According to rMS-RPBEl, K2CdGeSe4 [I-4] has a mean atomic volume of 33.3 Å3/atom. According to vdW-DF2, magnesium germanium nitride [R-3m] has a mean atomic volume of 15.3 Å3/atom. According to DFT-HSE06, YSc2In3S6 [C2/m] has a mean atomic volume of 23.8 Å3/atom. According to HSE06+D3(BJ), BiRhI6 [C2] has a mean atomic volume of 35.9 Å3/atom. According to PET-OMat-S (machine-learned potential), YCoP2 [I-4m2] has a mean atomic volume of 16.5 Å3/atom. According to r²SCAN-L, Ta2TiAl9 [Fmmm] has a mean atomic volume of 15.5 Å3/atom. According to optB86b-vdW, TiNiPd2 [P4/mmm] (under 9 GPa pressure) has a mean atomic volume of 13.1 Å3/atom. At the OFR2 level, Hf2TiN [Cmmm] shows a mean atomic volume of 16.1 Å3/atom. According to BLYP+U, MgHg2Zn3Te6 [P3m1] (-1.2% uniaxial strain along [0001]) has a mean atomic volume of 34.6 Å3/atom. According to DFT-HSE06, Mg2Pb3S3Se2 [R-3m] has a mean atomic volume of 24.0 Å3/atom. According to DFT-r2SCAN, SnGeSe4 [C2] (-1% uniaxial strain along [100]) has a mean atomic volume of 30.2 Å3/atom. At the rVV10 level, 1T-palladium diselenide (under 2 GPa pressure) shows a mean atomic volume of 20.5 Å3/atom. Measurements on PdSe2 (Pbca) at ambient pressure find a volume of 21.20 Å³/atom (diffraction). According to MACE-MPA-0 (machine-learned potential), CaLaPdAg [Amm2] has a mean atomic volume of 26.4 Å3/atom. At the MACE-MPA-0 (machine-learned potential) level, CsRbSiH6 [F-43m] shows a mean atomic volume of 16.6 Å3/atom. At the DFT-r2SCAN level, ScNbO4 [C2/m] shows a mean atomic volume of 13.8 Å3/atom. At the DFT-HSE06 level, Sn5Si3 [Cm] shows a mean atomic volume of 29.0 Å3/atom. According to DFT-r2SCAN, ZrNbTi2Ge2 [I4mm] has a mean atomic volume of 17.2 Å3/atom. At the DFT-HSE06 level, Ga4AlInN4SbP [Cm] shows a mean atomic volume of 15.1 Å3/atom. According to DFT-HSE06, NiPtSb2 [P-3m1] has a mean atomic volume of 18.7 Å3/atom. According to DFT-HSE06, PtNi2Si4 [R-3m] (at 6 GPa) has a mean atomic volume of 13.1 Å3/atom. At the MACE-MPA-0 (machine-learned potential) level, zirconium disilicide [Cmcm] shows a mean atomic volume of 16.7 Å3/atom. Measurements on it find a volume of 16.71 Å³/atom (diffraction). At the DFT (LDA) level, Mo2PtCu [Pmm2] shows a mean atomic volume of 14.0 Å3/atom. At the GFN1-xTB (tight binding) level, CuPt-ordered InAlP2 [R3m] (uniaxial [0001] strain of +2%) shows a mean atomic volume of 24.0 Å3/atom. According to DFT-r2SCAN, Y2NBr3 [C2/m] has a mean atomic volume of 26.9 Å3/atom.